Calculated properties

Task: estimate the DFT-r2SCAN result for tetragonal copper zinc tin sulfide (Cu2ZnSnS4) in I-42m (remark: without LO-TO splitting).
Answer: maximum zone-center phonon frequency (no LO-TO splitting) 349 cm⁻¹
Measurements on Cu2ZnSnS4 (I-4) find a highest zone-centre phonon of 352 cm⁻¹ (single crystal, polarised Raman scattering).

Q: What does DFT-r2SCAN give for ZrRuSb in F-43m?
A: The Drude plasma energy is 4.1 eV, the RMS Fermi speed is 0.33 ×10⁶ m/s, the spin-summed density of states at the Fermi energy is 1.25 per eV per atom, the Eliashberg coupling constant λ is 0.85, the transport EPC parameter is 0.88 and the median phonon energy weighted by α_tr²F(ω)/ω is 17 meV.